First-principles data

Bi₁₀Te₃ [R-3m] / HSE06+D3 / calculated band gap: 0.0 eV
Pu₂ZnGa₃ [P6/mmm] / r²SCAN / total magnetic moment per atom: 1.9 μ_B/atom
BaAg8Al4 [I4/mmm] / r²SCAN / root-mean-square band velocity at EF: 6.80 10⁵ m/s / plasma frequency for light polarized along a: 4.54 eV / intraband plasma frequency for b-axis polarisation: 4.54 eV / Drude plasma frequency for E ∥ c: 5.31 eV
ScZr4N4 [I4/m] / r2SCAN with the coupling to phonons / r2SCAN electronic specific heat coefficient γ, including any spin-orbit correction: 14.61 mJ/(mol K²)
BiScO₄ [Cmmm] / r²SCAN / formation energy: -2.1 eV atom⁻¹
half-Heusler LiGaSi / HSEsol / volume per atom: 16 Å^3/atom; vs lab value: volume 18.83 Å³/atom (diffraction)
Fe₇Al₁₂ [P-1] / r²SCAN / modulus of rigidity: 74 GPa / modulus of elasticity: 186 GPa
Li₅Fe₅Cr₂O₁₂ [C2] / r2SCAN+U, with HSE06's ε∞ / highest phonon frequency at Γ with the non-analytical term correction: 690 1/cm / Pekar factor 1/ε∞ − 1/ε_0: 0.1449
Au₂S₃ [Fdd2] / at 0 K, r2SCAN+rVV10 / max. clamped EO coefficient rij: 5.29 pm/V / maximum clamped electro-optic figure of merit n³r: 102.1 pm/V / maximum clamped electro-optic figure of merit n³r/ε (ε along the field): 13.59 pm/V
MgTiN₂ [R-3m] / evGW0 from r2SCAN / minimum direct band gap (evGW0): 2.76 eV
LuCuO3 [Pnma] / r2SCAN+U / modulus of rigidity: 70 GPa / modulus of elasticity: 183 GPa
SrCu₃Mn₄O₁₂ [Im-3] / HSE / relative contribution of four-phonon processes to the scattering of heat-carrying modes at room temperature, from the Boltzmann transport equation with HSE06: 2.7 %